[rSCAN] AlBAsSb (Pmm2), ε = +4.5% along [001], all other strain components zero: electronic DOS in a window of about ±0.2 eV centered on the Fermi energy = 0.062 states/eV per atom
[r²SCAN+D3(BJ)] sodium tetrahydridogallate (NaGaH4) (Cmcm): total (electronic + ionic) dielectric constant = 6.2
[r²SCAN+D3(BJ)] SrAl2Te4 (I422): calculated lowest direct bandgap = 1.983 eV
[SOGGA] tellurium(IV) oxide (TeO2) (Fdd2): softest optical mode frequency at q = 0 (negative if unstable) = 140.1 cm^-1
[DFT (r2SCAN)] Mg5OTe4 (I-4m2) (remark: without LO-TO splitting): top zone-centre optical mode = 392 cm^-1
[r²SCAN+D4] arsenious sulfide (As2S3) (Pnma) (remark: doubtful: it includes the strain energy of another functional's geometry): formation enthalpy = -0.18 eV atom⁻¹; vs experimental value: As2S3 (α, orpiment, P21/c): formation enthalpy = -85.8 kJ/mol (298.15 K)
[DFT (PBEsol)] MgNaAgSnS4 (I-4), ε = +2.4% along [001], all other strain components zero: total (electronic + ionic) dielectric constant = 8.1
[TM] MgZrPtAg (F-43m): average volume per atom = 17.7 A^3/atom
[hybrid DFT (HSE06)] c-boron monophosphide, ε_[001] = -2.4%, uniaxial: calculated electronic band gap = 1.47 eV; vs experimental value: unstrained BP (F-43m): band gap = 2.0 eV (300 K)
[DFT (PBEsol)] Hg2SeTe (Pmn21): average volume per atom = 31.6 A^3/atom
[rigid-ion Morse (force field)] strontium tin oxide (SrSnO3) (Cmcm), ε_[100] = +1.6%, uniaxial: E_strain = 2.801 meV atom⁻¹, σ_uniaxial (tensile > 0) = 4.177 GPa
[TPSS] PdZn7 (Fm-3m): electronic DOS in a window of about ±0.2 eV centered on the Fermi energy = 0.235 states/eV per atom
[DFT-LDA] ScSb3SeTe5 (Pm): calculated electronic band gap = 0.38 eV
[hybrid DFT (HSE06)] Al2Ge2Se3S (Fmm2): calculated electronic band gap = 0.00 eV
[HSE06+D3(BJ)] AsSeBr (P21/m): average volume per atom = 25.2 A^3/atom
[DFT (r2SCAN)] HfNi5 (F-43m): softest optical mode frequency at q = 0 (negative if unstable) = 105.8 cm^-1